First-principles data

Task: estimate the PBEsol result for HfN (F-43m) ((110)-plane biaxial strain: +1%).
Answer: volume per atom 14.7 Å³ per atom
Experimentally, unstrained HfN (Fm-3m) has a volume of 11.53 Å³/atom (diffraction).

Q: What does r²SCAN give for CoPt2NiSi4 (Pm) (at 1.5 GPa)?
A: The a-axis lattice constant is 5.267 Å, the lattice constant b is 3.445 Å, the cell parameter along the c axis is 5.851 Å, the density ρ is 9.699 g/cm3, the average distance from each atom to its closest neighbor is 2.314 Å and the shortest center-to-vertex distance in the Ni coordination polyhedron is 2.255 Å.

Task: estimate the MACE-MPA-0 (machine-learned potential) result for K2LiO6Os2 (R-3).
Answer: ΔH_f -1.41 eV atom⁻¹

Q: What does MACE-MPA-0 (machine-learned potential) give for Ge2Sb2Se2Te3 (Cm) ((001)-plane biaxial strain: +2.4%)?
A: The volume per atom is 31.5 Å³ per atom.